{"formula": "tetragonal lead titanate", "case": "(001) in-plane biaxial strain of +1%", "xc": "PBE", "volume [Å³/atom]": 14.0, "experiment": "unstrained PbTiO3 (P4mm): volume = 12.67 Å³/atom (158 K, diffraction)"}
{"formula": "orthorhombic tridymite (SiO2)", "sg": "C2221", "case": "+1.5% uniaxial strain along [010]", "xc": "CHGNet 0.3.0 (machine-learned potential)", "volume [Å³/atom]": 16.0, "experiment": "unstrained SiO2 (C2221): volume = 15.08 Å³/atom (diffraction)"}
{"formula": "FeCoNi", "sg": "I4mm, tetragonal", "xc": "PBE", "volume [Å³/atom]": 11.4}
{"formula": "cadmium", "sg": "I4/mmm, tetragonal", "xc": "optB88-vdW", "volume [Å³/atom]": 23.6, "experiment": "Cd (P63/mmc): volume = 21.59 Å³/atom (diffraction)"}
{"formula": "stannous sulfate", "sg": "Pnma, orthorhombic", "case": "at p = 3 GPa", "xc": "rVV10", "volume [Å³/atom]": 12.9, "experiment": "SnSO4 (Pnma) at ambient pressure: volume = 13.87 Å³/atom (diffraction)"}
{"formula": "SnSi2C3", "sg": "P3m1, trigonal", "xc": "PBE", "volume [Å³/atom]": 12.4}
{"formula": "TaWCr2P4", "sg": "Amm2, orthorhombic", "case": "at p = 6 GPa", "xc": "PBEsol", "volume [Å³/atom]": 13.1}
{"formula": "Sn2GeSiO8", "sg": "I-4, tetragonal", "xc": "MACE-MPA-0 (machine-learned potential)", "volume [Å³/atom]": 10.4}
{"formula": "MgSnO2", "sg": "Imma, orthorhombic", "case": "at p = 4 GPa", "xc": "rev-vdW-DF2", "volume [Å³/atom]": 15.6}
{"formula": "CdGePAs", "sg": "R3m", "case": "at 2 GPa", "xc": "PBE+D3", "volume [Å³/atom]": 24.0}
{"formula": "Pb2ZrSnO6", "sg": "P4mm", "xc": "LDA", "volume [Å³/atom]": 13.7}
{"formula": "In2GaAlS6", "sg": "P-6m2, hexagonal", "case": "at p = 2 GPa", "xc": "PET-OMAD-S (machine-learned potential)", "volume [Å³/atom]": 20.2}